Simulation summary

| crystal | symmetry | functional | volume [Å³ per atom] | measured |
|---|---|---|---|---|
| C2 Mg1 W1 | R-3m, rhombohedral | r²SCAN | 10.8 | - |
| Co1 Mo11 O48 Sr12 | C2, monoclinic | r²SCAN+U | 14.6 | - |
| Al1 Cs1 Te2 | I-42d, tetragonal | r²SCAN+rVV10 | 38.9 | - |
| geikielite (MgTiO3) | - | HSE | 10.2 | volume = 10.25 Å³/atom (diffraction) |
| B36 Ca1 V17 | P6/mmm, hexagonal | r²SCAN | 7.9 | - |
| Rh1 S3 Sb1 | Pnma, orthorhombic | HSE06+D3 | 18.5 | - |
| Ag2 Ga3 Mg2 Na1 S8 | P2, monoclinic | HSE | 22.4 | - |
| Ag14 Ge16 Ni45 | P-3, trigonal | r²SCAN | 12.3 | - |
| Cu2 Si1 Sr1 | Pmmn, orthorhombic | r²SCAN | 19.4 | - |
| Al4 As4 Be1 Te1 | Imm2, orthorhombic | r²SCAN | 22.8 | - |
| Cd7 Mg13 Se35 Sn1 Zn14 | P1, triclinic | HSE | 25.8 | - |
| As1 Fe2 Ge1 Mn2 | Pmma, orthorhombic | r²SCAN | 14.4 | - |
| PdAu10ZnTl6As4P8 | Pm | DFT-LDA | 20.9 | - |
| Mg2 Se4 Sn1 | Cmmm, orthorhombic | r²SCAN+rVV10 | 23.3 | - |
| As8 O35 Sr1 V11 | P4, tetragonal | r²SCAN+U | 13.9 | - |
| Al3 I3 Li4 Sb2 Te2 | I-4m2, tetragonal | r²SCAN+rVV10 | 30.3 | - |
| O10 Ru2 Ta3 | P42/mnm, tetragonal | r²SCAN | 11.3 | - |
| O5 Ti2 Tl2 | Pbam, orthorhombic | r²SCAN | 14.9 | - |
| Ca2 Cl5 Cs1 | Cmmm, orthorhombic | r²SCAN+rVV10 | 30.0 | - |
| chalcopyrite LiGaTe2 | - | r²SCAN | 30.0 | - |
| Ce1 Gd1 Sb2 | R-3m, rhombohedral | r²SCAN | 32.4 | - |
| Al7 Co2 Ga3 Zr2 | I4mm, tetragonal | r²SCAN | 16.0 | - |
| In17Mo2TcSbO36 | P1 | r²SCAN | 12.2 | - |
| Cu1 Li1 Sb1 | F-43m, cubic | r²SCAN | 18.1 | - |
| Ag1 S2 Sm1 | Pnma, orthorhombic | r²SCAN | 23.9 | - |
| Rb2 Se4 Si1 Zn1 | I-42m, tetragonal | r²SCAN+rVV10 | 27.2 | - |
| Al1 Ga1 Pt2 | P21, monoclinic | r²SCAN+rVV10 | 14.6 | - |
| Ba5 O15 W4 | P63/mmc, hexagonal | r²SCAN+rVV10 | 13.9 | - |
| As4 Be2 Si1 Sn1 | Pc, monoclinic | r²SCAN+rVV10 | 20.4 | - |
| S1 Ta1 Te1 | P-3m1, trigonal | optB86b-vdW | 23.3 | - |
| Ge3 K2 S12 Sc12 | C2/m, monoclinic | r²SCAN | 21.2 | - |
| K2SbAsF10 | P-1 | r²SCAN+rVV10 | 15.5 | - |